Computed values

Calculations on Co2Ag3 (space group R-3m, rhombohedral) with EAM (force field) yield a wavenumber of the lowest-lying optical phonon at the Brillouin zone centre (negative if imaginary) of 55.07 cm-1. Calculations on NbIrPb (space group F-43m) with WC yield an electron effective mass m* of 0.24 m_0. With SevenNet-l3i5 (machine-learned potential), we obtain for B7P2Bi3Sb2 (space group R3m) (at 7.5 GPa) a wavenumber of the lowest-lying optical phonon at the Brillouin zone centre (negative if imaginary) of 36.80 cm-1. Calculations on Ti3S4Se2 (space group P3m1, trigonal) (lattice fixed to that of Ge3S4Se2) with r²SCAN+rVV10 (remark: without LO-TO splitting) yield a highest Γ-point phonon frequency of 379 cm-1. With AK13, we obtain for K2SrTa2O7 (space group I4/mmm, tetragonal) (under 3 GPa) a computed E_gap of 2.77 eV. As measured, K2SrTa2O7 (I4/mmm) at ambient pressure has a band gap of 3.8 eV (powder, diffuse reflectance). Calculations on Sr2Cu2MgO2Se2 (space group I4/mmm, tetragonal) with DFT (PBEsol) (remark: doubtful) yield an average high-frequency dielectric constant of 6.976 and a directionally averaged long-wavelength refractive index of 2.641. Calculations on MgTe (space group R-3m) (-2% uniaxial strain along [11-20]) with HSE06+D3 yield a computed E_gap of 2.83 eV. Measurements on unstrained MgTe (phase not stated) find a band gap of 3.5 eV (approximate). Calculations on NiAgPb4 (space group P4/mmm, tetragonal) with DFT (PBEsol) yield a density of electronic states g(E) within roughly 0.2 eV on either side of the Fermi level of 0.537 states/eV per atom. Calculations on Cu2CdSnS2Se2 (space group C2, monoclinic) (biaxially strained by +0.75% in the (001) plane) with PET-OMAD-S (machine-learned potential) (remark: without LO-TO splitting) yield a highest Γ-point phonon frequency of 311 cm-1. Calculations on SiSn (space group P63mc) with r2SCAN meta-GGA (remark: without LO-TO splitting) yield a highest Γ-point phonon frequency of 353 cm-1. With HISS, we obtain for Au2AgZn (space group P4/mmm, tetragonal) (under 8 GPa) a computed E_gap of 0.00 eV. With PET-OMat-S (machine-learned potential), we obtain for Mn5Ge (space group P-3m1, trigonal) a single-crystal elastic constant C44 of 61.43 GPa, a VRH Poisson's ratio of 0.290, an isotropic aggregate V_P of 5.338 km s⁻¹, an isotropic aggregate V_S of 2.904 km s⁻¹ and a Debye temperature from elastic constants of 425.0 K. With r2SCAN meta-GGA, we obtain for ordered Mg0.4Cd0.6Se (space group I-4m2, tetragonal) (biaxially strained by +1% in the (001) plane) an ε_⊥ (normal to the (001) plane) of -1.486 %. With OFR2, we obtain for L21 MnFe2Ga (remark: not the ground state) a density of electronic states g(E) within roughly 0.2 eV on either side of the Fermi level of 0.356 states/eV per atom, a mean Fermi velocity ⟨v_F⟩ of 1.758 10⁵ m/s, a spin polarization near the Fermi level of 73.89 % and a highest spin moment of any atom of 2.360 μB. With PET-OMat-S (machine-learned potential), we obtain for SrHfV2O8 (space group C2/m, monoclinic) a modulus of rigidity (Hill average) of 30.85 GPa, a polycrystalline Young's modulus (Hill) of 78.00 GPa, a VRH Poisson's ratio of 0.264, an isotropic aggregate V_P of 4.746 km s⁻¹, an isotropic aggregate V_S of 2.686 km s⁻¹ and a Debye temperature from elastic constants of 352.6 K. Calculations on CaPdZn (space group Imma) with rev-vdW-DF2 yield a density of electronic states g(E) within roughly 0.2 eV on either side of the Fermi level of 0.540 states/eV per atom. With PBEsol+DMFT, we obtain for MgTiZn (space group P4/nmm, tetragonal) a max. long-lived d moment (PM state) of 0.218 μB, a max. d-shell μ_inst of 1.722 μB and an effective mass enhancement of 1.193. With r²SCAN+rVV10, we obtain for ordered Mg0.4Cd0.6Se0.2Te0.8 (space group R3m, rhombohedral) (biaxially strained by +0.8% in the (10-10) plane) a volume per atom of 33.0 A^3/atom. Calculations on Ti2InC (space group P6_3/mmc, hexagonal) (biaxially strained by +3.6% in the (10-10) plane) with r2SCAN meta-GGA yield a cell length c of 14.65 angstrom, a density ρ of 5.812 g cm⁻³, a mean NN distance of 2.360 angstrom, a distance from indium to the closest atom in its first coordination shell of 3.118 angstrom, a maximum first-shell bond length around indium of 3.244 angstrom and an ε_⊥ (normal to the (10-10) plane) of -1.321 %. In the lab, unstrained Ti2InC (P63/mmc) shows c = 14.06 Å (X-ray diffraction) and a density of 6.2 g/cm³ (theoretical density from lattice parameters). With PET-OMat-S (machine-learned potential), we obtain for HgSnAsSb (space group R3m, rhombohedral) a single-crystal elastic constant C44 of 7.21 GPa, a VRH Poisson's ratio of 0.341, an isotropic aggregate V_P of 2.875 km s⁻¹, an isotropic aggregate V_S of 1.413 km s⁻¹ and a Debye temperature from elastic constants of 147.0 K. With r2SCAN meta-GGA, we obtain for CaPbCdO2I2 (space group Cm, monoclinic) a frequency of the highest optical mode at Γ in the computed cell of 471.8 cm-1. With HSE06 hybrid DFT, we obtain for SbGaO3 (space group Pcca, orthorhombic) a volume per atom of 13.5 A^3/atom. Calculations on LaPdMnGe2 (space group I-4m2, tetragonal) (under 20 GPa) with HSE06 hybrid DFT yield a computed E_gap of 0.00 eV. Calculations on RhGaS (space group Pmn2_1, orthorhombic) with HSE06 hybrid DFT yield a formation energy per atom of -0.67 eV/atom. With DFT (PBEsol), we obtain for BaMn2PAs (space group I4mm) a net magnetic moment μ of 0.60 μ_B/atom. With v2-sregTM, we obtain for In4NP2As (space group R3m, rhombohedral) (under 6 GPa) a computed E_gap of 0.00 eV. Calculations on Bi-I with HSE06 hybrid DFT yield a wavenumber of the lowest-lying optical phonon at the Brillouin zone centre (negative if imaginary) of 92.43 cm-1. Calculations on ordered In0.5Ga0.5N (space group I-42d, tetragonal) (biaxially strained by -1% in the (001) plane) with GFN1-xTB (tight binding) yield a strain energy E_s of 1.100 meV atom⁻¹ and a ⟨σ_∥⟩ (tension positive) of -1.222 GPa. Calculations on CdSiN2 (space group I-42d, tetragonal) (under 15 GPa) with PBEsol+U yield a computed minimum direct band gap of 2.677 eV. With MACE-MPA-0 (machine-learned potential), we obtain for ordered NaGaS0.5Se1.5 (space group R3m, rhombohedral) (remark: doubtful: it includes the strain energy of another functional's geometry) a formation energy per atom of -0.15 eV/atom. Calculations on Cd3Zn3S2Te4 (space group Cm, monoclinic) (biaxially strained by +0.5% in the (001) plane) with Stillinger-Weber (force field) yield a strain energy E_s of 0.474 meV atom⁻¹ and a ⟨σ_∥⟩ (tension positive) of 0.546 GPa. Calculations on BaTiAs2O8 (space group P-3, trigonal) with HSE06 hybrid DFT yield a density ρ of 4.358 g cm⁻³, a mean NN distance of 1.812 angstrom, a length of lattice vector a of 5.141 angstrom and a ⟨d_NN⟩ (Ti site, 6-fold coordination) of 1.934 angstrom.